Calculated properties

cubic zinc(II) selenide, (110) face, 11.9 Å film
functional: HSE06@PBE
calculated band gap: 2.7 eV
experimental value: bulk ZnSe (F-43m): band gap = 2.7 eV (bulk)

tetragonal ordered GaTa0.5Nb0.5O4 (I-42d)
functional: DFT-PBE
remark: doubtful: it includes the strain energy of another functional's geometry
formation energy: -2.3 eV per atom

monoclinic ordered GeS0.5Te0.5 (Cm), neutral native Te interstitial (Te_i), 36-atom cell
functional: DFT-HSE06
calculated gap between filled and empty levels: 0.159 eV

NiCoO2 (R-3m), (11-20) surface, 4.2 Å film
functional: DFT-PBE
remark: doubtful: it includes the strain energy of another functional's geometry
surface energy: 1.4 J/m²

tetragonal As2BaNi2 (I4/mmm), (100) face, 12.2 Å film
functional: DFT-PBEsol
surface energy: 0.8 J/m²

ZrTiS4 (P21/m), (010) surface, 5.5 Å film
functional: DFT-PBEsol
calculated smallest direct gap: 0.544 eV

rhombohedral IGZO (InGaZnO4) (R3m)
functional: DFT (LDA)
volume: 11 Å³ per atom

cubic tin(IV) sulfide (SnS2) (Fd-3m), (001) face, 13.2 Å film
functional: TPSS
electron affinity: 5.1 eV
experimental value: SnS2 (2H polytype, hexagonal layered, P-3m1): electron affinity = 4.16 eV (single crystal, (001) face, 300 K, IPES and XPS secondary electron cut-off)

monoclinic Mo3Ni2 (C2/m)
functional: PET-OMat-S (machine-learned potential)
bulk modulus: 231 GPa

alpha-cristobalite silicon dioxide (P41212), neutral interstitial H atom (H_i), 24-atom cell
functional: DFT-PBE
calculated widest gap near the Fermi level: 3.648 eV
calculated gap between filled and empty levels: 3.648 eV
experimental value: undoped SiO2 (quartz, P3121): band gap = 9.0 eV (approximate)

rhombohedral Al2NbRu4Ti (R-3m), (10-10) face, 6.3 Å film
functional: DFT-PBE
work function: 4.2 eV

L12 PdPt3, (111) face, 9.1 Å film
functional: DFT (LDA)
work function: 6.0 eV

vanadium disilicide (VSi2), film with its surfaces parallel to the (0001) planes, about 8 Å thick, with W for the outermost V
functional: DFT-PBEsol
mean distance to the nearest neighbour: 2.469 Å
height between the outermost atoms: 6.609 Å
distance from a replaced site to the nearest atom of the rest of the film: 2.433 Å

monoclinic ordered Sn0.25Ge0.75Se0.5Te0.5 (Pm)
functional: DFT-PBE
lattice constant a: 6.080 Å
lattice constant b: 4.177 Å
lattice constant c: 8.607 Å

monoclinic As2BIn4Sb3 (Cm), neutral Sb monovacancy (V_Sb) (next to 4 In), 30-atom cell
functional: DFT-PBE
density of states within about 0.4 eV of the Fermi level: 0.210 states/eV per atom

L12 MnZn3 (Pm-3m)
functional: DFT (LDA)
remark: not the ground state
net magnetic moment: 0.7 μB per atom

orthorhombic ordered HgSe0.5Te0.5 (Pmc21)
functional: PBE+D3(BJ)
formation energy: -0.1 eV per atom

triclinic Hf2O8SnZr (P1)
functional: DFT-PBEsol
volume: 12 Å³ per atom

Zr4GaAlC2 (P-6m2), neutral Al-on-Ga antisite, 32-atom cell, from the pure elements
functional: PET-OMat-S (machine-learned potential)
formation energy: 0.3 eV

Cs2CoNiCl6 (P-3m1)
functional: DFT-PBE
volume: 28 Å³ per atom

orthorhombic MoW2 (Cmmm)
functional: MACE-MPA-0 (machine-learned potential)
volume: 16 Å³ per atom

tetragonal ordered Hf0.25Zr0.25Ti0.5O2 (I-4)
functional: DFT-r2SCAN
remark: doubtful: the cell and its end members may not have kept one structure
energy of mixing from HfZr3O8 and HfTi3O8 in the I-42m structure: -52.48 meV/atom

CaCd3, film with its surfaces parallel to the (111) planes, about 13 Å thick, with Y for the outermost Ca
functional: revPBE
work function: 3.3 eV

hexagonal ordered NbS0.5Se1.5 (P-6m2), neutral Se monovacancy (V_Se) (site 2 of 3), 36-atom cell, from the pure elements
functional: PBE+D3(BJ)
formation energy: 2.7 eV

monoclinic SSeW (Cm), nanosheet, 2 layers
functional: HSE06@PBE
calculated smallest direct gap: 2.128 eV
experimental value: SSeW (alloy, P63/mmc): optical gap = 1.77 eV (1 layer, micro-photoluminescence peak)

monoclinic MoTe8W2Zr (Pm)
functional: SevenNet-0 (machine-learned potential)
remark: doubtful: it includes the strain energy of another functional's geometry
energy of mixing from WMoTe4 and WZrTe4 in the Pmn21 structure: 11.26 meV/atom

rhombohedral ordered Hf0.5Zr0.5C (R-3m), (11-20) face, 9.8 Å film
functional: DFT-PBE
density of states within about 0.2 eV of the Fermi level: 0.330 states/eV per atom

litharge (lead monoxide), neutral O monovacancy (V_O), under -1.5% of biaxial strain in the (001) plane, 32-atom cell, O-rich
functional: DFT (LDA)
formation energy: 3.7 eV

orthorhombic Al6CoIr5 (Cmmm)
functional: DFT-PBE
lattice constant a: 4.241 Å
lattice constant b: 12.73 Å
lattice constant c: 5.971 Å

hexagonal pentaniobium trisilicide, neutral Nb monovacancy (V_Nb) (8-fold site), 32-atom cell, Si-rich
functional: PET-MAD-S 1.6 (machine-learned potential)
formation energy: 1.0 eV

rhombohedral C2InV (R3m), neutral vanadium monovacancy (v_V), 28-atom cell, from the pure elements
functional: DFT-PBEsol
formation energy: 3.2 eV

marcasite-type RuSb2 (Pnnm), Sn substituting for Sb, 1 in 16
functional: RPBE
remark: doubtful
substitution energy: 0.5 eV